Computed values

r2SCAN run on wurtzite lithium chloride finished: density = 1.72 g/cm³, energy above competing phases = -2016 meV/atom, cohesive energy = 3.51 eV/atom; vs experiment: LiCl (Fm-3m): density = 2.07 g/cm³ (theoretical density), cohesive energy = 3.59 eV per atom (with the zero-point energy taken out)
r2SCAN run on Hf5N2(510) [C2/c, No. 15] finished: surface energy = 2.1 J/m²
RPBE run on TiSi2-type titanium digermanide(131) finished: adsorption energy of N by RPBE = -0.76 eV
r2SCAN+rVV10 run on anti-Th3P4-type Nd4Sb3 finished: density = 7.39 g/cm³, energy above competing phases = 9 meV/atom, states at Fermi level = 0.99 per eV per atom